Computed values

According to DFT-HSE06, the neutral silicon vacancy (VSi) (site 3 of 3) in Si$_{6}$C$_{5}$Ge (#157) (36 atoms/cell) has a calculated widest gap near the Fermi level of 1.225 eV and a calculated gap between filled and empty levels of 0.146 eV.

At the PW91 level, the neutral oxygen vacancy (VO) (site 1 of 2) in SiO$_{2}$ (#182) (36 atoms/cell) shows a calculated widest gap near the Fermi level of 5.904 eV and a calculated gap between filled and empty levels of 5.904 eV. In the lab, undoped SiO2 (amorphous, fused silica) shows a band gap of 9.0 eV (298 K).

According to PBE+D3(BJ), the neutral nitrogen vacancy (VN) (next to 1 Ge and 2 Si) in Ge$_{3}$Si$_{3}$N$_{8}$ (#146) (28 atoms/cell) has a calculated widest gap near the Fermi level of 1.063 eV and a calculated gap between filled and empty levels of 0.361 eV.

According to DFT-PBEsol, wurtzite AlN (P63mc) has a calculated widest gap near the Fermi level of 4.112 eV and a calculated gap between filled and empty levels of 4.112 eV. In experiments on it, the band gap is 6.2 eV (2H, direct).

According to PBE+D3, a sheet of BiSb$_{3}$Te$_{6}$ has a calculated widest gap near the Fermi level of 0.849 eV and a calculated gap between filled and empty levels of 0.849 eV.

At the DFT-PBE level, Hf$_{3}$TiO$_{8}$ (#42) shows a calculated widest gap near the Fermi level of 3.344 eV and a calculated gap between filled and empty levels of 3.344 eV.

According to r²SCAN+D3(BJ), cadmium at the antimony position (CdSb) in SbBr$_{3}$ (#148) (on 1 of 8 sublattice sites) has a calculated widest gap near the Fermi level of 2.624 eV and a calculated gap between filled and empty levels of 0.000 eV.

At the DFT-PBE level, a neutral Si-on-Ge antisite in zinc-blende SiGe (F-43m) (54-atom cell) shows a calculated widest gap near the Fermi level of 0.607 eV and a calculated gap between filled and empty levels of 0.607 eV. Measurements on Si0.5Ge0.5 (alloy, amorphous) find an optical gap of 1.45 eV (film, hydrogenated a-Si,Ge:H, about 50 at.% Ge, glow discharge, Tauc plot).

According to DFT-PBEsol, neutral oxygen in an interstitial position (O$_{\mathrm{i}}$) in InGa$_{2}$P$_{3}$ (#156) (24 atoms/cell) has a calculated widest gap near the Fermi level of 0.928 eV and a calculated gap between filled and empty levels of 0.928 eV.

At the DFT-PBEsol level, sulfur at the chlorine position (SCl) in Cs$_{2}$TiCl$_{6}$ (#225) (on 1 of 24 sublattice sites) shows a calculated widest gap near the Fermi level of 1.399 eV and a calculated gap between filled and empty levels of 0.000 eV. Experiment gives Cs2TiCl6 (Fm-3m) an optical gap of 2.54 eV (film, optical absorption onset).

According to WC, gallium at the zinc position (GaZn) (site 2 of 2) in 4H-ZnS (#186) (25% Ga doping) has a calculated widest gap near the Fermi level of 0.817 eV and a calculated gap between filled and empty levels of 0.000 eV. In experiments on undoped ZnS (4H, P63mc), the band gap is 3.85 eV.

At the PBE0@PBE level, GeSi$_{5}$N$_{8}$ (#6) shows a calculated widest gap near the Fermi level of 6.345 eV and a calculated gap between filled and empty levels of 6.345 eV.